First-principles data

formula	symmetry	lab value	functional	remark	energy of formation [eV/atom]
Si₃O₄	P2₁/c, #14	-	HSE	doubtful: it includes the strain energy of another functional's geometry	-2.05
HfTi₄Se₁₀	P-3m1, #164	-	rVV10	-	-1.11
BaSr₂CaSeS₃	Pm, #6	-	AM05	-	-2.02
Cd4HgSTe4	R3m	-	r²SCAN+SOC	doubtful: it includes the strain energy of another functional's geometry	-0.51
TiPtAuZn	I-4m2, #119	-	r²SCAN	-	-0.58
Ti₃InSi₂	P4/mmm, #123	-	LDA	-	-0.49
YSeF	P63/mmc	-	r²SCAN	-	-3.19
La2VNiO6	R-3	-	r²SCAN	not the ground state	-2.98
Ni₂CuAl	P4/mmm, #123	Ni2CuAl (alloy, Pm-3m): formation enthalpy -155.6 kJ/mol (high-temperature direct reaction calorimetry)	GGA-PBEsol	-	-0.42
WMoRhPt	Pmmm, #47	-	r²SCAN	-	-0.23
YAgIn₅	P4/mmm, #123	-	r²SCAN+SOC	-	-0.30
Au₂AlBSe₄	I-4, #82	-	GGA-PBEsol	-	-0.18
Zn₅S₂Se₂Te	R3m, #160	-	r²SCAN+rVV10	-	-0.80
Sc₆N₃S₂O	C2/m, #12	-	r²SCAN	-	-2.28
ZnCdGa₄O₈	C2/m, #12	-	HSE	-	-1.70
HfNbRuZn	I4/mmm	-	OFR2	-	-0.25
Ga₃Al₄P₆Bi	R3m, #160	-	GGA-PBEsol	-	-0.38
Ca₆Cu₂AuBi₃	Immm, #71	-	PET-OMat-S (machine-learned potential)	-	-0.58
ScZn₂	P6/mmm, #191	-	r²SCAN	-	-0.42
BaCuSnGe₂	I4mm, #107	-	AM05	-	-0.39
Mg₃Hf₂ZrO₉	Cmmm, #65	-	SevenNet-l3i5 (machine-learned potential)	-	-2.63
PbSn₄Te₅	C2/m, #12	-	r²SCAN	-	-0.31
LiRhF₄	Cmmm, #65	-	HSE06+D3(BJ)	-	-2.20
Sn₂SSe₃	P-3m1, #164	-	r²SCAN	doubtful: it includes the strain energy of another functional's geometry	-0.44